Computed values

Rh4Ta11 (No. 136); r2SCAN; V/N 16.9 Å3/atom
Li5RhZn2 (No. 166); r2SCAN; bulk modulus B 39 GPa
LaAsTe (Pnma); r²SCANh; V/N 28.8 Å3/atom; vs experimental value: volume = 28.05 Å³/atom (153 K, diffraction)
rock-salt InSe (Fm-3m), neutral In vacancy; r2SCAN; change in total supercell magnetisation on introducing a vacancy 0.00 μ_B
ordered CuGa0.5Al0.5Se0.5S1.5 (No. 1); HSE06; HSE06 hole complexity factor 1.2; HSE06 hole effective mass along the lightest direction 0.47 mₑ; HSE06-calculated hole mass m_h along the highest-mass direction 1.77 mₑ; min[E_VB1(k) − E_VB2(k)] for the top two valence bands near the VBM (HSE06) 0.07 eV; assured hole Fermi surface complexity factor (HSE06) 1.2; assured m*_DOS,h (HSE06) 0.93 mₑ
MnP-type PdSi (No. 62); PBEsol; bulk modulus B 171 GPa
ordered AgIn0.0625Ga0.9375Se1.5S0.5 (No. 1), (110) slab; r2SCAN; surface energy γ 0.40 J/m²
BaNi12B6 (R-3m), interstitial F; LDA; F binding energy (one added atom) 0.72 eV; excess volume of the cell with one added F atom over the pristine cell 10.4 Å^3; M_tot(host cell + one F atom) − M_tot(host cell) 0.00 μ_B
TaSn (Immm), (011) surface; r2SCAN; work function 4.31 eV
Ca4NiO6 (No. 167); r2SCAN; D_calc 3.96 g/cm^3; ΔE vs. competing phases -9 meV atom⁻¹; energy of cohesion 5.37 eV per atom
Ga9Gd3Ni2 (No. 71); r2SCAN; average energy of a set of vacancies 0.78 eV
In3Te (No. 74); r²SCAN+rVV10; bulk modulus B 37 GPa
Ba3SnN (P63/mmc); r2SCAN; bulk modulus B 24 GPa
F4GdNa (No. 1); an estimate of Ce³⁺'s light (r²SCAN+U ΔSCF and a learned potential's force constants); estimated Stokes shift for trivalent cerium 0.25 eV; estimated FWHM of each of the two Ce³⁺ emission bands at 300 K 197 meV
ThFeCo4Si3 (P63/m); r2SCAN; shear modulus of elasticity 85 GPa; Young's modulus E 218 GPa
CaCuLaSi3 (No. 69); r2SCAN; bulk modulus B 83 GPa